Calculated properties

* HfSSe (space group P3m1), +1% uniaxial strain along [11-20]: HSE06 (remark: doubtful: the step to a band edge, which was taken from another method's bands, may not hold here) calculated energy band gap 1.26 eV
* MoSeTe (space group P-6m2), +2% biaxial strain in the (0001) plane: r²SCAN calculated energy band gap 0.36 eV
* rutile titania (space group P42/mnm), at 3 GPa: PBE0 calculated energy band gap 4.09 eV; vs expt.: TiO2 (rutile, P42/mnm) at ambient pressure: band gap 3.0 eV (bulk)
* La5Pb3 (space group P63/mcm), +2.4% biaxial strain in the (0001) plane: PBE calculated energy band gap 0.00 eV
* ZnPbNCl (space group P3m1), +3% biaxial strain in the (0001) plane: LDA calculated energy band gap 1.17 eV
* GeF2 (germanium difluoride) (space group P212121): r²SCAN calculated energy band gap 4.37 eV
* zinc-blende InSb (space group F-43m), -1.5% biaxial strain in the (001) plane: HSE06 (remark: doubtful: the result may owe much to the strain of another method's geometry) calculated energy band gap 0.16 eV; vs expt.: unstrained InSb (cubic, F-43m): band gap 0.18 eV (300 K)
* SnHgCO (space group R3m): HSE06 calculated energy band gap 0.31 eV
* InMo3Te3 (space group P63/m), +3% biaxial strain in the (0001) plane, other dimensions held: PBE calculated energy band gap 0.00 eV; vs expt.: unstrained InMo3Te3 (P63/m): band gap 0 eV (a metal, no gap)
* ordered W0.5Mo0.5S2 (space group P-6m2), at 1 GPa: LDA calculated energy band gap 0.66 eV; vs expt.: W0.5Mo0.5S2 (alloy, P63/mmc) at ambient pressure: band gap 1.4 eV (photoluminescence at ambient conditions)
* Ruddlesden-Popper Ba2PbO4 (space group I4/mmm): WC calculated energy band gap 1.20 eV; vs expt.: band gap 1.7 eV (tetragonal, powder)
* rutile stannic oxide: GW (G₀W₀@PBE) calculated energy band gap 2.73 eV; vs expt.: band gap 3.54 eV